Calculated properties

1. Hg$_3$ZnS$_2$Se$_2$ (P3m1), -0.5% uniaxial strain along [1-100]: Stillinger-Weber (force field) volume 25.1 A^3/atom
2. orthorhombic BaSiO$_3$, -2.4% biaxial strain in the (001) plane: rigid-ion Morse (force field) volume 16.0 A^3/atom
3. PtNi$_2$Pb$_4$ (R$\bar{3}$m): DFT (r2SCAN) mass density 12.55 g/cm³, mean NN distance 2.720 angstrom, unit-cell edge length a 4.332 angstrom, c 27.86 angstrom, average Pb-site bond length (first coordination sphere) 2.985 angstrom
4. C$_{10}$H$_8$N$_6$ (P2$_1$), at 1.5 GPa: HSE06+D3 volume 9.5 A^3/atom [lab value: C10H8N6 (P21) at ambient pressure: volume = 9.85 Å³/atom (296 K, diffraction)]
5. TiNi6Ge6 (P6/mmm): DFT (r2SCAN) heat of formation -0.30 eV per atom
6. CuSiF$_6$ (P$\bar{3}$1c), on the lattice of CuGeF6: DFT (PBEsol) magnetic moment per atom 0.12 Bohr magnetons per atom
7. SrAg2SeTe (P3m1), -1.5% biaxial strain in the (10-10) plane: PET-OMAD-S (machine-learned potential) volume 25.5 A^3/atom
8. Ge (C2/m): DFT (r2SCAN) minimum optical phonon frequency ω$_{min}$ at the Γ point (imaginary modes negative) 56.04 cm^-1
9. RbGaHf2O6 (P4/mmm), +4.5% biaxial strain in the (110) plane: MACE-MPA-0+D3(BJ) (machine-learned potential) volume 15.6 A^3/atom
10. FeCo2Si (P4/mmm): SevenNet-0 (machine-learned potential) (remark: doubtful: it relaxed to a cell whose proportions differ from the given one's by over 8%) G$_{VRH}$ 77.15 GPa, Hill Young's modulus E$_H$ 205.0 GPa, elastic stiffness constant C$_{11}$ 256.8 GPa, elastic stiffness constant C$_{12}$ 158.9 GPa, elastic stiffness constant C$_{13}$ 178.9 GPa, elastic stiffness constant C$_{33}$ 247.1 GPa
11. ordered FeS$_{0.25}$Te$_{0.75}$ (P4mm), +1.5% biaxial strain in the (001) plane: rev-vdW-DF2 magnetic moment per atom 0.51 Bohr magnetons per atom
12. TiTa$_2$W$_6$ (P$\bar{3}$1m): SevenNet-0 (machine-learned potential) minimum optical phonon frequency ω$_{min}$ at the Γ point (imaginary modes negative) 52.29 cm^-1
13. NaBaVF$_6$ (P312): SevenNet-l3i5 (machine-learned potential) volume 17.3 A^3/atom
14. ZnN$_6$ (C2), +2.4% biaxial strain in the (010) plane: DFT (PBEsol) (remark: doubtful) electron effective mass 1.23 m0
15. Si$_2$CGe (Cmm2), +1% uniaxial strain along [001]: DFT (r2SCAN) unit-cell edge length a 6.981 angstrom, lattice parameter b 14.01 angstrom, c 4.948 angstrom, mass density 3.866 g/cm³, mean NN distance 2.063 angstrom, d$_{min}$(C–first shell) 1.935 angstrom
16. SiO$_2$ (I4$_1$/amd): HSE06+BSE binding energy E$_b$ of the lowest-energy direct exciton 0.729 eV, n at 589 nm including e–h interaction 1.739 [lab value: SiO2 (quartz): refractive index = 1.544 (at 589 nm, single tabulated index); SiO2 (α-quartz, P3121): exciton binding energy = 0.6 eV (single crystal, approximate, absorption edge minus first exciton peak)]